With PBEsol, we obtain for TiNbAl2 [Pmmm] (on the lattice of TiWAl2) (remark: without LO-TO splitting) a highest phonon wavenumber at q = 0 (without LO–TO splitting) of 348 1/cm.

Calculations on L12 FePt₃ with SevenNet-l3i5 (machine-learned potential) (remark: not the ground state) yield a lowest Γ-point phonon frequency excluding acoustic modes (imaginary reported as negative) of 118.2 1/cm.

Calculations on AsCl₈Ta [P2] with PBE+D3(BJ) yield an electron effective mass of 1.96 m0.

With PBEsol, we obtain for trigonal Mg₃Sb₂ (uniaxial strain ε = +0.8% along [0001]) a lowest Γ-point phonon frequency excluding acoustic modes (imaginary reported as negative) of 74.83 1/cm.

With SCAN, we obtain for CaFe2As2 [I4/mmm] (on the lattice of BaFe2As2) a net magnetization of 1.22 μB per atom.

With SevenNet-0 (machine-learned potential), we obtain for LiSbSe2 [R-3m] a bulk elastic modulus of 38 GPa.

Calculations on zinc-blende SZn [F4̄3m] ((111)-plane biaxial strain: -1%) with WC yield a strain-induced change in total energy of 1.604 meV/atom and a ⟨σ∥⟩ (tension positive) of -1.387 GPa.

With PBE+D3(BJ), we obtain for ordered Se₁.₅S₅.₅As [P1̄] (uniaxial strain ε = -0.8% along [001]) an a-axis lattice constant of 7.764 angstrom, a unit-cell parameter b of 9.560 angstrom, a unit-cell edge length c of 10.99 angstrom, a crystal density of 3.442 g/cc, an average nearest-neighbor distance ⟨dNN⟩ of 2.196 angstrom and a shortest As nearest-neighbour distance of 2.138 angstrom.

With PBEsol, we obtain for tetragonal PbTiO3 [P4mm] (+3% uniaxial strain along [001], other dimensions held) a hole eff. mass (directional harmonic avg.) of 0.507 m0, a strain-induced change in total energy of 1.270 meV/atom and a σ_uniaxial (tensile > 0) of 1.127 GPa.

With PET-MAD-S 1.6 (machine-learned potential), we obtain for PbSiS2F2 [Pmn21] (remark: doubtful: it includes the strain energy of another functional's geometry) a formation energy per atom of -1.60 eV/atom.

With MACE-MPA-0+D3(BJ) (machine-learned potential), we obtain for YSc2InN4 [R3m] a bulk elastic modulus of 184 GPa.

With vdW-DF, we obtain for ordered Ta₀.₂₅Nb₀.₇₅As₀.₂₅P₀.₇₅ [Cm] ((001)-plane biaxial strain: +3%) (remark: doubtful) a density of states within about 0.2 eV of the Fermi energy of 0.163 states/eV per atom.

With r2SCAN, we obtain for InNPSc [P3m1] a formation energy per atom of -0.84 eV/atom.

With PBEsol, we obtain for AlFeLa₂O₆ [R3̄] (uniaxial strain ε = +1.2% along [11̄00]) (remark: doubtful: the cells may be in different spin or electronic states, so their differences needn't come from the stated change) a unit-cell edge length c of 13.23 angstrom, a crystal density of 6.619 g/cc, an average nearest-neighbor distance ⟨dNN⟩ of 2.012 angstrom, a shortest O nearest-neighbour distance of 1.898 angstrom, a first-shell O bond distance (max.) of 2.019 angstrom and a mean transverse strain ε_trans of 1.381 %.

With MACE-MPA-0 (machine-learned potential), we obtain for Si₆Ta₂W [C222] a mean atomic volume of 14.1 A^3/atom.

With GFN1-xTB (tight binding), we obtain for rock-salt AgBr [Fm-3m] (at 1.5 GPa) a theoretical Eg of 1.78 eV. In the lab, AgBr (Fm-3m) at ambient pressure shows a band gap of 2.5 eV (powder, UV-vis diffuse reflectance).